Calculated properties

## CrNaTe₂ (Fd3̄m)
GGA-PBE results
volume: 26.1 Å³/atom

## vanadium(IV) oxide(M), NSP calculation
r²SCAN results
volume: 9.7 Å³/atom
expt.: VO2 (P21/c): volume = 9.84 Å³/atom (diffraction)

## ZrOsBe (P-62m)
r²SCAN results
volume: 15.4 Å³/atom

## Cs2CoFeO6 (P21/m)
r2SCAN+U results
volume: 19.0 Å³/atom

## quadruple perovskite CaCu₃Mn₄O₁₂
r²SCAN results
volume: 9.2 Å³/atom
expt.: volume = 9.49 Å³/atom (diffraction)

## Hf2HgSe (P63/mmc)
r²SCAN results
volume: 20.7 Å³/atom

## CaCo₃O₆ (P6̄)
r2SCAN+U results
volume: 9.3 Å³/atom

## Cs₂S₁₁Sn₅ (P1)
r²SCAN results
volume: 30.3 Å³/atom

## HfI₅Na (P1̄)
r²SCAN results
volume: 42.0 Å³/atom

## ZrCoRhSn (F-43m)
r²SCAN results
volume: 16.5 Å³/atom

## LiMg2Mn2CrO8 (Cm)
r2SCAN+U results
volume: 10.1 Å³/atom

## bismuth telluride iodide (P3m1)
rev-vdW-DF2 results
volume: 38.3 Å³/atom